Computed values

La3Pd, (100) slab, approximately 7 Å thick, with Y on the outermost La sites by GGA-PBEsol => calculated band-gap energy 0.00 eV
InGaSSe in No. 8, two-dimensional (2D) nanosheet, 1 ML by rev-vdW-DF2 => calculated band-gap energy 1.77 eV
NiTa2Se6 in No. 12, two-dimensional (2D) nanosheet, 2 layers thick by HSE06+D3(BJ) => calculated band-gap energy 0.00 eV
MgScPt in No. 62 by HISS => calculated band-gap energy 0.00 eV
SrRuSi3 in No. 107, (100) facet, d_slab = 8.4 Å by HSE06 => calculated band-gap energy 0.00 eV
Pd2AuCuSn4 in No. 164, (11-20) facet, d_slab = 10.3 Å by HSE06 => calculated band-gap energy 0.00 eV
LaScP in No. 139, (100) facet, d_slab = 6.3 Å by HSE06 => calculated band-gap energy 0.00 eV
Ba2Sr2Bi2S in No. 139 by HSE06 => calculated band-gap energy 1.09 eV
In4N3As in No. 156, (11-20) facet, d_slab = 7.3 Å by PBEsol+D3(BJ) => calculated band-gap energy 0.26 eV
In3Al2P5 in C2/m by HSE06 => calculated band-gap energy 0.00 eV; vs observed: In3Al2P5 (alloy, P63mc): band gap 2.23 eV (nanostructure, 300 K, photoluminescence)
Nb3C in No. 59 by LDA => calculated band-gap energy 0.00 eV
MoNiB2, (001) slab, ~13 Å thick, indexed on the ordered crystal's axes by HSE06 => calculated band-gap energy 0.00 eV
LuFeNO in No. 123, (110) facet, d_slab = 9.2 Å by vdW-DF => calculated band-gap energy 0.00 eV
BaRu2Ge2 in No. 70, (100) facet, d_slab = 7.9 Å by HSE06 => calculated band-gap energy 0.00 eV
CuCd2InS4 in No. 121, (100) facet, d_slab = 11.3 Å by HSE06 => calculated band-gap energy 1.90 eV
Ba2LaAu in P4mm by HSE06 => calculated band-gap energy 0.00 eV